When D022 Al3Ta in I4/mmm (-1.5% (100) biaxial strain) is calculated with vdW-DF3-opt2, the average volume per atom is 15.6 Å³/atom. As measured, unstrained Al3Ta (I4/mmm) has a volume of 15.75 Å³/atom (293 K, diffraction).
We ran PET-MAD-S 1.6 (machine-learned potential) on AuCs4HCl2 in P2/m and found that its average volume per atom is 41.7 Å³/atom.
We ran PET-MAD-S 1.6+D3(BJ) (machine-learned potential) on Mg8SeSTe6 in Pm and found that its average volume per atom is 30.6 Å³/atom.
We ran rMS-RPBEl on TaMoN2 in Pmn21 and found that its average volume per atom is 12.4 Å³/atom.
When Ag8Pd in I4/mmm is calculated with PBEsol, the average volume per atom is 16.4 Å³/atom.
We ran PBEsol on In2MgSe4 in I-42m and found that its average volume per atom is 27.7 Å³/atom.
When Hf4Te3Se in C2 is calculated with PET-OMat-S (machine-learned potential), the average volume per atom is 22.6 Å³/atom.
When Cu4AuCa in F-43m is calculated with PBEsol, the average volume per atom is 14.5 Å³/atom.
When Al2Ru3Ta in P4/mmm is calculated with PBEsol, the average volume per atom is 14.0 Å³/atom.
We ran r²SCAN on CuRu2 in P-6m2 and found that its average volume per atom is 13.2 Å³/atom.
We ran PBEsol on Rh4Co in I4/m and found that its average volume per atom is 13.0 Å³/atom.
When Zr3GeO8 in I-42m (-2% (110) biaxial strain) is calculated with rigid-ion Morse (force field), the average volume per atom is 10.8 Å³/atom. In experiments on unstrained Zr3GeO8 (I-42m), the volume is 10.91 Å³/atom (diffraction).
We ran LDA on Cd3SnTe4 in I-42m and found that its average volume per atom is 35.1 Å³/atom.
We ran PBEsol on Zn2Hg2CdTe5 in Imm2 and found that its average volume per atom is 31.7 Å³/atom.
When ZnSn in Pm-3m is calculated with vdW-DF3-opt2, the average volume per atom is 21.7 Å³/atom.
When CdSe in R3m is calculated with HSE06, the average volume per atom is 29.0 Å³/atom. Experiment gives CdSe (P63mc) a volume of 28.05 Å³/atom (diffraction).
When Ru2Nb2VTa3 in Fmmm is calculated with PET-OMAD-S (machine-learned potential), the average volume per atom is 15.9 Å³/atom.
We ran PBEsol on Nb2Pt3 in I4/mmm and found that its average volume per atom is 16.2 Å³/atom.
When PtMnBr6 in R-3 is calculated with HISS, the average volume per atom is 26.4 Å³/atom.
We ran BEEF-vdW on BaZn in Pm-3m and found that its average volume per atom is 35.3 Å³/atom.
We ran HSE06 on Cu2MoTi in Imm2 and found that its average volume per atom is 13.8 Å³/atom.
We ran optB88-vdW on M-type TaLuO4 in C2/c and found that its average volume per atom is 12.1 Å³/atom. In experiments on TaLuO4 (P2/c), the volume is 11.92 Å³/atom (diffraction).
When CdMgS2 in P4/mmm is calculated with PET-OMAD-S (machine-learned potential), the average volume per atom is 18.7 Å³/atom.
When Ga2AlInP3As in Pm is calculated with MACE-MPA-0+D3(BJ) (machine-learned potential), the average volume per atom is 22.2 Å³/atom.